Calculated properties

[PET-MAD-S 1.6+D3(BJ) (machine-learned potential)] monoclinic MgSnAt₄ in C2/m: bulk elastic modulus = 12 GPa
[PET-OMat-S (machine-learned potential)] hexagonal VMoSi in P-62m: bulk elastic modulus = 210 GPa
[PBEsol] tetragonal RhNi₂Al₃ in P4/mmm: bulk elastic modulus = 185 GPa
[PET-OMat-S (machine-learned potential)] rhombohedral Co₂Ni₃ in R-3m: bulk elastic modulus = 193 GPa
[MACE-MPA-0 (machine-learned potential)] RbSnCl2I in P-1: bulk elastic modulus = 8 GPa
[PBEsol] orthorhombic Cd₄HgSeTe₄ in Imm2: bulk elastic modulus = 43 GPa
[MACE-MPA-0 (machine-learned potential)] tetragonal Ba₄SbTe₂Br in I4/mmm: bulk elastic modulus = 25 GPa
[PET-OMat-S (machine-learned potential)] rhombohedral Ge₄S₂SeTe in R3m: bulk elastic modulus = 34 GPa
[PBEsol] Hf3AuN in Pm-3m: bulk elastic modulus = 188 GPa
[PBEsol] tetragonal SrInP in P4/nmm: bulk elastic modulus = 40 GPa
[PET-OMAD-S (machine-learned potential)] orthorhombic Rb₂Cs₂Au₈As₃P in C222 (remark: doubtful: it relaxed to a cell whose proportions differ from the given one's by over 8%): bulk elastic modulus = 33 GPa
[PBEsol] MgS in F-43m: bulk elastic modulus = 58 GPa [experiment: MgS (Fm-3m): bulk modulus 78.9 GPa (powder, high-pressure equation of state)]
[MACE-MPA-0 (machine-learned potential)] monoclinic Ga₅Al₇ in C2/m: bulk elastic modulus = 68 GPa
[PBEsol] CrIr2Rh in I4/mmm: bulk elastic modulus = 323 GPa
[LDA] tetragonal ordered Ba₀.₅Sr₀.₅O in P4/mmm: bulk elastic modulus = 93 GPa
[MACE-MPA-0 (machine-learned potential)] orthorhombic LaYNiCu in Amm2: bulk elastic modulus = 53 GPa
[PET-OMat-S (machine-learned potential)] tetragonal TiTa₄C₄ in I4/m: bulk elastic modulus = 249 GPa
[MACE-MPA-0 (machine-learned potential)] KAgReBrCl5 in P1: bulk elastic modulus = 11 GPa
[PET-OMAD-S (machine-learned potential)] HfZr3C2 in P-3m1: bulk elastic modulus = 112 GPa
[PBEsol] rhombohedral BaMg₂Ag₂Ga₂ in R-3m: bulk elastic modulus = 49 GPa
[SevenNet-0 (machine-learned potential)] tetragonal Ta₇Mo in I4/mmm: bulk elastic modulus = 205 GPa
[PET-OMat-S (machine-learned potential)] orthorhombic MgCo₂O₃ in Immm (remark: not the ground state): bulk elastic modulus = 154 GPa
[PBEsol] tetragonal LaYAl₂ in P4/mmm: bulk elastic modulus = 61 GPa
[PET-MAD-S 1.6 (machine-learned potential)] cubic Na₄Cd₄AsP₃ in P-43m: bulk elastic modulus = 47 GPa